DFT results

hexagonal ReB$_{2}$ (#194); PW91; V/N 9.2 A^3/atom; vs measured: volume = 9.08 Å³/atom (diffraction)
CsBaI$_{3}$ (#62); PET-OMat-S (machine-learned potential); V/N 52.7 A^3/atom
6H-GeC (P63mc), started as P63mc; r2SCAN meta-GGA; V/N 11.9 A^3/atom
wurtzite CuI; GGA-PBE; V/N 28.1 A^3/atom; vs measured: volume = 28.51 Å³/atom (diffraction)
Hf$_{2}$W$_{2}$AlC$_{3}$ (#164), (0001) plane strained biaxially by +1.5%; GGA-PBE; V/N 13.6 A^3/atom
Pt3SSe5 (P3m1), -1.5% biaxial strain in the (0001) plane; PBE+D3(BJ); V/N 19.1 A^3/atom
TlSbO$_{3}$ (#148); GGA-PBEsol; V/N 14.3 A^3/atom; vs measured: TlSbO3 (P6322): volume = 17.40 Å³/atom (diffraction)
HfTiO$_{4}$ (#31); PET-OMAD-S (machine-learned potential); V/N 18.5 A^3/atom
LiPdAl2 (Fm-3m); GGA-PBEsol; V/N 13.8 A^3/atom; vs measured: volume = 13.81 Å³/atom (diffraction)
Se (#152), uniaxial strain ε = +1.5% along [0001]; r2SCAN+D3(BJ) (remark: doubtful: it relaxed to a cell whose proportions differ from the given one's by over 8%); V/N 26.9 A^3/atom; vs measured: unstrained Se (P3121): volume = 26.10 Å³/atom (diffraction)
anatase-type ZrO$_{2}$ (#141); rigid-ion Morse (force field); V/N 14.2 A^3/atom; vs measured: ZrO2 (P21/c): volume = 11.73 Å³/atom (298 K, diffraction)
FeB-type TiSi (#62); DFT-LDA; V/N 14.1 A^3/atom
Heusler Ni2MgIn (Fm-3m); GGA-PBE; V/N 15.1 A^3/atom
C15 LuFe$_{2}$ (#227), ferromagnetic configuration; GGA-PBEsol; V/N 14.5 A^3/atom
chalcopyrite CdSnSb$_{2}$; PET-OMat-S (machine-learned potential); V/N 36.3 A^3/atom
FeTaSe4 (P-6m2), spins ferromagnetic; r2SCAN+rVV10 (remark: doubtful); V/N 20.8 A^3/atom